Compound; Space group; System; experimental value; Functional; Remark; Result
FeCoSn4(100) surface; I422, no. 97; 9.5 Å slab; -; DFT-HSE06; doubtful: the cells may be in different spin or electronic states, so their differences needn't come from the stated change; work function 4.47 eV
Bi4Sb2SeTe8; Cm, no. 8; -; -; DFT (LDA); -; directional harmonic mean hole mass ⟨1/m_h*⟩⁻¹ 0.192 m₀
NbAu2Ag; R3m, no. 160; -; -; MACE-MPA-0 (machine-learned potential); -; volume per atom 18.0 Å3/atom
Y3Ag3Si2Ge; P-62m, no. 189; -; -; DFT-PBEsol; -; E_f -0.70 eV atom⁻¹
TaCrB4(11-20) surface; P6/mmm, no. 191; 4.6 Å slab; -; DFT-HSE06; -; "N(E) within ~0.2 eV of E_F 0.244 states/eV per atom; DOS spin polarization near E_F -10.74 %"
Pb3SSe2; P-1, no. 2; P substituting for Se (site 1 of 2), 1 of 8 replaced; -; SevenNet-0 (machine-learned potential); -; substitution energy E_sub 1.43 eV
In5N2As2Sb; R3m; (11-20) surface, 4.0 Å film; -; DFT-r2SCAN; -; E_surf 0.25 J/m2
Co2Pt2Cu3; C2/m, no. 12; -; -; DFT-r2SCAN; -; net spin moment 0.63 μB/atom
lead metagermanate; Pm-3m, no. 221; -; PbGeO3 (R-3): volume = 17.08 Å³/atom (293 K, diffraction); vdW-DF; -; volume per atom 12.7 Å3/atom
Cs3Te2Se2(110) surface; P-1, no. 2; 13.1 Å slab; -; DFT-r2SCAN; -; N(E) within ~0.2 eV of E_F 0.257 states/eV per atom
Ti3Ir2NiGa3; P-62m, no. 189; -; -; MACE-MPA-0 (machine-learned potential); -; volume per atom 14.7 Å3/atom
gamma-gadolinium trihydride; -; neutral vacancy on the Gd sublattice, supercell size: 24 atoms; -; HISS; doubtful; DOS spin polarization near E_F 39.95 %
Pb2RuBiO6(001) surface; P2_1/c, no. 14; 8.3 Å slab; -; DFT (LDA); not the ground state; work function 4.18 eV
KAgF6; R-3m, no. 166; -; -; DFT-HSE06; -; computed smallest direct gap 3.663 eV
Mn2PdN; C2/m, no. 12; C substituting for N, 1 of 8 replaced; -; DFT-HSE06; -; "total spin moment per cell 0.579 μB; maximum local spin moment 3.648 μB"
ε-dititanium nitride; P4_2/mnm, no. 136; -; formation enthalpy = -397.4 kJ/mol (handbook value quoted as experimental); DFT-r2SCAN; -; E_f -1.48 eV atom⁻¹
stannite Cu2CdSnSe4; I-42m; Mn substituting for Sn, 1 in 4; undoped Cu2CdSnSe4 (I-42m): band gap = 0.9 eV; DFT-HSE06; doubtful: the moment doesn't fit the electron count, so bands are partly filled on this k-mesh; "computed largest spacing between adjacent energy levels near the Fermi level 0.447 eV; computed E_LUMO − E_HOMO 0.000 eV; total spin moment per cell 3.739 μB; maximum local spin moment 4.281 μB"
Pd20Te7; R-3, no. 148; Cd substituting for Pd (site 3 of 4), 1 of 20 replaced; -; DFT-r2SCAN; -; substitution energy E_sub 0.08 eV
MnAsS4; -; neutral vacancy on the Mn sublattice in a sheet, 36-atom supercell, referenced to the pure elements; -; DFT-HSE06; doubtful: it includes the strain energy of another functional's geometry; energy of formation 4.65 eV
CoPt3(110) surface; Pmmm, no. 47; 4.4 Å slab; -; DFT-PBEsol; -; net spin moment 0.74 μB/atom
Rh3GeBi2(100) surface; Cmc2_1, no. 36; 11.6 Å slab; -; DFT-r2SCAN; -; "nearest-neighbor distance averaged over all atoms 2.522 Å; slab thickness between the outermost nuclei 10.06 Å; closest atom–atom distance 2.390 Å"
tetragonal potassium borohydride(100) surface; -; 9.3 Å slab; -; PBEsol+D3(BJ); -; electron affinity 0.56 eV
In3Al2Sb5(100) surface; I-4m2, no. 119; 6.8 Å slab; -; HSE12s; -; computed smallest direct gap 1.000 eV
Ti5Ta3C4; R3m; neutral Ti vacancy (site 3 of 3), 24-atom cell; -; DFT-r2SCAN; doubtful: the average over energy may be far from the value at the Fermi level itself, and can even change the other way; N(E) within ~0.4 eV of E_F 0.562 states/eV per atom
NiAl8; I4/mmm; neutral Al vacancy (next to 10 Al and 2 Ni), 27-atom cell; -; DFT-PBEsol; doubtful; N(E) within ~0.4 eV of E_F 0.462 states/eV per atom
Sn3Ge2Si; Cm; (010) surface, 8.6 Å film, hydrogen-capped; -; DFT-r2SCAN; -; ionization potential (IP) 4.73 eV
BaGa2B2O7; Cmcm, no. 63; neutral vacancy on the Ga sublattice, 24-atom supercell, referenced to the pure elements; -; DFT-PBEsol; -; energy of formation 10.09 eV
CaFe3O4; Pm-3m, no. 221; -; -; DFT-PBEsol; -; net spin moment 1.50 μB/atom
Sc5Pt4Sn; P4/mmm, no. 123; -; -; PET-OMat-S (machine-learned potential); -; E_f -1.08 eV atom⁻¹
LaCu5; F-43m, no. 216; neutral H interstitial, supercell size: 24 atoms; -; DFT-HSE06; -; N(E) within ~0.4 eV of E_F 0.336 states/eV per atom
NbRhCuIn; F-43m, no. 216; -; -; HISS; -; computed smallest direct gap 1.234 eV
Rh3Zn2Al; Cmmm, no. 65; -; -; HSE03; -; N(E) within ~0.4 eV of E_F 0.281 states/eV per atom